First-principles data

MgMnO3 (Cmcm) by HSE (remark: not the ground state) -> maximum local spin moment 2.717 μ_B; vs experiment: MgMnO3 (R-3): ordered moment = 2.527 μB (for Mn, 3 K, powder neutron diffraction)
CuV (P4/mmm) by r²SCAN -> mass density 7.726 g/cm³, length of lattice vector a 2.492 Å, ⟨d_NN⟩ (Cu site, 12-fold coordination) 2.598 Å